Calculated properties

When 4H-ZnS [P63mc] (+1% biaxial strain in the (11-20) plane) is calculated with v2-sregTM, the strong-absorption edge at α = 10 × 10⁴ cm⁻¹ is 3.764 eV, the spectral reflectance at 589 nm is 20.26 %, the refractive index at a wavelength of 589 nm is 2.637, the absorption index k at 589 nm is 0.002, the refractive index at a wavelength of 193 nm is 2.333 and the absorption index k at 193 nm is 2.100. In the lab, unstrained ZnS (β, F-43m) shows a refractive index of 2.4.
When Co$_{2}$RuNi$_{2}$Al$_{5}$ [P4mm] is calculated with LDA, the magnetic moment is 0.01 Bohr magnetons per atom.
We ran r2SCAN+rVV10 on Nb$_{3}$MoSe$_{2}$Te$_{6}$ [P3m1] (uniaxial strain ε = -1.5% along [1$\bar{1}$00]) and found that its unit-cell parameter a is 3.555 Å, its density is 7.065 g/cc, its average nearest-neighbour interatomic distance is 2.722 Å, its distance from tellurium to the closest atom in its first coordination shell is 2.717 Å, its longest Te bond length in the first coordination shell is 2.790 Å and its average Poisson strain is 0.448 %.
When SnMoSSe3 [Pm] is calculated with rVV10, the formation energy is -0.36 eV per atom.
When ScIr$_{2}$Al [Fm$\bar{3}$m] is calculated with optB86b-vdW, the Poisson's ratio (Voigt–Reuss–Hill average) is 0.272, the polycrystalline longitudinal sound velocity is 5.291 km/s, the polycrystalline transverse sound velocity is 2.961 km/s and the θ$_{D}$^el is 398.1 K.
When Au$_{3}$PSSe$_{3}$ [Cm] is calculated with PBEsol, the density is 8.212 g/cc, the average nearest-neighbour interatomic distance is 2.296 Å, the unit-cell parameter a is 8.805 Å, the b lattice parameter is 7.908 Å, the cell length c is 6.745 Å and the lattice angle β of the conventional cell is 129.9 °.
We ran LDA on Ca$_{2}$RuBiO$_{6}$ [C2/m] (remark: doubtful) and found that its mean atomic volume is 12.9 Å³ per atom.
When NaIn$_{2}$Cl$_{3}$ [Immm] is calculated with LDA, the mean atomic volume is 26.2 Å³ per atom.
We ran MACE-MPA-0 (machine-learned potential) on Rb$_{2}$KAg$_{3}$Sb$_{2}$ [R$\bar{3}$m] and found that its formation energy is -0.34 eV per atom.
We ran r²SCAN on Fe4Co3Pt [I4/mmm] and found that its magnetic moment is 2.19 Bohr magnetons per atom.
We ran r²SCAN on Mo$_{5}$Ru$_{3}$Ni$_{2}$ [Cm] (at 2.5 GPa) and found that its mean atomic volume is 13.9 Å³ per atom.
We ran rigid-ion Morse (force field) on Sr$_{5}$CaO$_{6}$ [C2/m] (-3% biaxial (010) strain at constant perpendicular cell length) and found that its energy difference ΔE with respect to the unstrained lattice is 19.32 meV atom⁻¹ and its average in-plane normal stress (+ tensile, − compressive) is -6.796 GPa.
When VCrP$_{8}$ [C2] is calculated with PET-OMat-S (machine-learned potential), the Hill shear modulus is 75.05 GPa, the VRH Young's modulus is 183.7 GPa, the Poisson's ratio (Voigt–Reuss–Hill average) is 0.223, the polycrystalline longitudinal sound velocity is 7.457 km/s, the polycrystalline transverse sound velocity is 4.450 km/s and the θ$_{D}$^el is 589.8 K.
We ran rev-vdW-DF2 on Se (elemental selenium) [C2/m] and found that its mean atomic volume is 26.9 Å³ per atom. In experiments on Se (P21/c), the volume is 29.81 Å³/atom (299 K, diffraction).
We ran G0W0+BSE on Sc$_{6}$TeO$_{12}$ [R$\bar{3}$] (at 4 GPa) and found that its exciton binding energy (lowest direct state) is 0.716 eV, its spectral reflectance at 589 nm is 12.74 % and its refractive index at a wavelength of 589 nm is 2.110.
We ran PET-OMat-S (machine-learned potential) on Sr$_{4}$Ca$_{2}$SnGeS$_{8}$ [C2/m] (remark: without LO-TO splitting) and found that its highest phonon wavenumber at q = 0 (without LO–TO splitting) is 248 1/cm.
We ran PBEsol on CaYB$_{2}$S$_{6}$ [R$\bar{3}$] (at 1 GPa) and found that its mean atomic volume is 21.8 Å³ per atom.
When Zr$_{3}$Pt$_{2}$Si$_{4}$ [C2/m] (under biaxial strain of +0.75% in the (010) plane) is calculated with revTPSS, the mean atomic volume is 16.6 Å³ per atom.
When RbKTe$_{5}$ [Cm] is calculated with N12 (remark: doubtful: the gap is so narrow that the bands may be inverted), the harmonic mean of the directional hole effective masses is 0.364 m₀.
We ran r²SCAN on Fe2Co4AlSi [P4/nmm] (on the lattice of Fe2Co4AlGa) and found that its average nearest-neighbour interatomic distance is 2.436 Å and its average of the 8 shortest interatomic distances from the Si site is 2.431 Å.
We ran TASK on C$_{9}$H$_{8}$BrNO [P$\bar{1}$] and found that its electron band mass is 3.12 m₀.
We ran B3LYP on KRbNaHoF$_{6}$ [F$\bar{4}$3m] and found that its highest spin moment of any atom is 3.921 Bohr magnetons.
We ran LDA on Zn$_{2}$As$_{2}$O$_{7}$ (zinc pyroarsenate) [P$\bar{1}$] and found that its electron band mass is 0.30 m₀.
We ran PBEsol on Al$_{2}$Te$_{3}$ (aluminium telluride) [I4$_{1}$md] and found that its elastic stiffness c13 is 6.26 GPa, its elastic stiffness c33 is 27.74 GPa, its elastic stiffness c44 is 13.25 GPa, its Poisson's ratio (Voigt–Reuss–Hill average) is 0.265, its polycrystalline longitudinal sound velocity is 2.777 km/s and its polycrystalline transverse sound velocity is 1.571 km/s.
We ran WC on MnNi6Ga [P4/mmm] (-1.6% uniaxial strain along [001]) and found that its magnetic moment is 0.64 Bohr magnetons per atom.
When Pd$_{3}$Se$_{4}$ [Fd$\bar{3}$m] is calculated with r²SCAN, the Poisson's ratio (Voigt–Reuss–Hill average) is 0.422, the polycrystalline longitudinal sound velocity is 4.050 km/s, the polycrystalline transverse sound velocity is 1.489 km/s and the θ$_{D}$^el is 182.6 K.
We ran HSE06 on ZrCoSi [Pnma] (under biaxial strain of -1.5% in the (100) plane) and found that its mean atomic volume is 14.2 Å³ per atom.
We ran HSE12s+SOC on LuZr4In [Cmmm] and found that its theoretical band gap is 0.00 eV.
When CsBiTe2 [R3m] is calculated with LDA, the elastic stiffness c33 is 54.57 GPa, the elastic stiffness c44 is 20.08 GPa, the Poisson's ratio (Voigt–Reuss–Hill average) is 0.283, the polycrystalline longitudinal sound velocity is 2.827 km/s, the polycrystalline transverse sound velocity is 1.555 km/s and the θ$_{D}$^el is 152.3 K.
When C$_{8}$H$_{12}$S$_{4}$ [P$\bar{1}$] (at 0.5 GPa) is calculated with DD-RSH-CAM, the theoretical band gap is 4.27 eV.
When NaCu2InTiSe4 [P-42m] is calculated with HSE06, the formation energy is -0.79 eV per atom.
When Ca$_{2}$NiPtO$_{6}$ [P$\bar{3}$m1] is calculated with PBEsol, the theoretical min. direct gap is 1.135 eV.